LuNbO4 (space group P4/mmm); DFT-r2SCAN; ΔH_f: -3.17 eV atom⁻¹
Ca1 In2 O4 (space group Fd-3m, cubic); r2SCAN+rVV10; ΔH_f: -2.30 eV atom⁻¹
P4N4F8 (space group P21/c); r2SCAN+rVV10; ΔH_f: -1.96 eV atom⁻¹
V3Te2 (space group I4/mmm); DFT-r2SCAN; ΔH_f: -0.26 eV atom⁻¹
Mn4 Sm3 Sn4 (space group Immm, orthorhombic); DFT-r2SCAN; ΔH_f: -0.54 eV atom⁻¹
F6 K1 Li1 Ti1 (space group Pnma, orthorhombic); DFT-r2SCAN; ΔH_f: -3.52 eV atom⁻¹
Co1 Fe6 Si1 (space group R3m, rhombohedral); DFT-r2SCAN; ΔH_f: -0.17 eV atom⁻¹
Ba2 Cu1 O6 Te1 (space group I4/mmm, tetragonal); DFT-HSE06; ΔH_f: -1.85 eV atom⁻¹
N4 Sc3 Ti1 (space group Pm-3m, cubic); DFT-r2SCAN; ΔH_f: -2.10 eV atom⁻¹
Fe9 Ga1 (space group P4/mmm, tetragonal); DFT-r2SCAN; ΔH_f: -0.02 eV atom⁻¹
RbSrCl3 (space group R-3); DFT-r2SCAN; ΔH_f: -2.59 eV atom⁻¹
Magnéli phase V5O9; r2SCAN+U; ΔH_f: -2.50 eV atom⁻¹; vs measured: formation enthalpy = -3393 kJ/mol, or -2.512 eV/atom (powder, 298.15 K, combustion calorimetry)